Ge1 Ir1 Pt1 Si1 (No. 6), under biaxial strain of +1.5% in the (010) plane; rev-vdW-DF2; mean atomic volume 16 Å3/atom
O1 Ti3 (No. 155), under an applied pressure of 8 GPa; PBEsol; mean atomic volume 13 Å3/atom [experiment: O1 Ti3 (P-31c) at ambient pressure: volume 13.72 Å³/atom (diffraction)]
C10H6O6 (No. 15), under an applied pressure of 1 GPa; r2SCAN+D3(BJ); mean atomic volume 9 Å3/atom [experiment: C10H6O6 (C2/c) at ambient pressure: volume 10.47 Å³/atom (296 K, diffraction)]
Rb2PbI4 (C2/m); PBEsol; mean atomic volume 44 Å3/atom
Cd1 O2 S12 Si4 Sr4 Zn1 (No. 81), [100] axis strained uniaxially by +3%; r2SCAN; mean atomic volume 23 Å3/atom
Hf1 O4 W1 (No. 12); r2SCAN; mean atomic volume 13 Å3/atom
Ga2AlB2P5 (R3m), -2% uniaxial strain along [0001]; r2SCAN; mean atomic volume 17 Å3/atom
Al3 As2 In1 Sb2 (No. 156); PBEsol; mean atomic volume 27 Å3/atom
Mg5ZnSe3Te3 (P3m1), +0.75% biaxial strain in the (11-20) plane; HSE06; mean atomic volume 29 Å3/atom
CaIr2In2 (I4/mmm), started as Fmmm; PBEsol; mean atomic volume 21 Å3/atom
Cl6 Mg1 Sn1 (No. 149); MACE-MPA-0 (machine-learned potential); mean atomic volume 24 Å3/atom
C8H14O4 (No. 1), under an applied pressure of 1.5 GPa; rVV10; mean atomic volume 7 Å3/atom [experiment: C8H14O4 (P1) at ambient pressure: volume 8.53 Å³/atom (296 K, diffraction)]